DFT results

[GGA-PBEsol] In2GaP3 [Imm2, orthorhombic], -2.4% strain applied along the [001] axis: calculated minimum direct energy gap = 0.845 eV
[DFT-LDA] Ge2OS [P-4m2] (remark: doubtful: the gap is so narrow that the bands may be crossed or inverted): calculated minimum direct energy gap = 0.302 eV
[HSE06@PBE] ZnO, sheet, +3% biaxial strain in its plane: calculated minimum direct energy gap = 4.419 eV
[LAK] Zn2Te3O8 [C2/c]: calculated minimum direct energy gap = 3.800 eV
[HSE06@PBE] TlInBi2F8 [Cm, monoclinic], -0.5% strain applied along the [100] axis: calculated minimum direct energy gap = 4.528 eV
[r2SCAN0] tetragonal strontium titanium trioxide [I4/mcm, tetragonal]: calculated minimum direct energy gap = 4.527 eV [measured: band gap = 3.26 eV (perovskite, single crystal, 3 K, optical absorption)]
[GGA-PBE] InAl2AsP2 [Cm]: calculated minimum direct energy gap = 1.591 eV
[GFN1-xTB (tight binding)] ordered W0.5Mo0.5S2, two-dimensional (2D) nanosheet, in-plane εxx = εyy = -1%: calculated minimum direct energy gap = 1.904 eV